Calculated properties

- InGaZnO$_{4}$ [No. 160], [0001] axis strained uniaxially by -2%: PET-OMAD-S+D3(BJ) (machine-learned potential) volume 11.4 Å³/atom
- LiInTe$_{2}$ [No. 156]: WC volume 29.2 Å³/atom
- RbCsSc$_{2}$S$_{4}$ [No. 187]: WC volume 24.2 Å³/atom
- AgAsSe$_{2}$ [No. 160]: PBEsol volume 20.9 Å³/atom; vs measured: AgAsSe2 (R-3m): volume = 22.54 Å³/atom (diffraction)
- SrPdAg4 [P-6m2], -1% biaxial strain in the (10-10) plane: HSE06 volume 21.1 Å³/atom
- MoO$_{3}$ [No. 57]: HISS volume 13.8 Å³/atom; vs measured: MoO3 (Pnma): volume = 12.68 Å³/atom (diffraction)
- ZnCl2 [I-42d]: WC (remark: doubtful: it relaxed to a cell whose proportions differ from the given one's by over 8%) volume 26.9 Å³/atom; vs measured: ZnCl2 (P21/c): volume = 25.10 Å³/atom (diffraction)
- ScGaCu2O4 [P-6m2], 2 + 2 superlattice: r2SCAN volume 11.9 Å³/atom